First-principles data

At the PBEsol+D3(BJ) level, ordered Na₂MgSe₀.₅S₁.₅ (space group Fmm2, no. 42) shows a volume per atom of 24.4 A^3/atom.
At the BLYP+D3 level, ordered Cd₀.₅Zn₀.₅O (space group Cmmm, no. 65) shows a volume per atom of 15.2 A^3/atom.
According to MACE-MPA-0 (machine-learned potential), Cs2ZrI6 (space group Fm-3m) has a volume per atom of 48.4 A^3/atom.
At the PET-OMat-S (machine-learned potential) level, InN shows a volume per atom of 16.1 A^3/atom. Measurements on it find a volume of 15.39 Å³/atom (diffraction).
According to LDA, ordered RbSnCl₂.₅Br₀.₅ (space group Cmmm, no. 65) has a volume per atom of 32.7 A^3/atom.
According to RPBE, Heusler CuAuZn₂ has a volume per atom of 15.1 A^3/atom. When it is measured, the volume is 14.38 Å³/atom (diffraction).
At the r²SCAN level, In₄GaBP₃As₃ (space group Cm, no. 8) shows a volume per atom of 23.3 A^3/atom.
At the r²SCAN level, ordered Si₀.₃₇₅Ge₀.₆₂₅ (space group P4̄3m, no. 215) shows a volume per atom of 21.8 A^3/atom.
According to LDA, Ti₃Cr₃S (space group Cm, no. 8) has a volume per atom of 13.2 A^3/atom.
At the SevenNet-l3i5 (machine-learned potential) level, ordered Ga₀.₈Al₀.₂P₀.₈Sb₀.₂ (space group Cm, no. 8) shows a volume per atom of 22.4 A^3/atom.
At the PBE level, TiTa2VO8 (space group P2/m) shows a volume per atom of 11.4 A^3/atom.
At the MACE-MPA-0 (machine-learned potential) level, rock-salt BaS (space group Fm-3m) shows a volume per atom of 33.8 A^3/atom. As measured, BaS (Fm-3m) has a volume of 32.58 Å³/atom (diffraction).
According to PET-MAD-S 1.6 (machine-learned potential), Pb4SeSTe2 (space group P4/mmm) has a volume per atom of 31.8 A^3/atom.
According to PBEsol, Y₃InN₄ (space group Pmmm, no. 47) has a volume per atom of 13.9 A^3/atom.
At the PBE+D3(BJ) level, Mo₃SnTe₈ (space group Pm, no. 6) shows a volume per atom of 25.3 A^3/atom.
According to PBE, MoPAs (space group Cmc2₁, no. 36) has a volume per atom of 16.0 A^3/atom.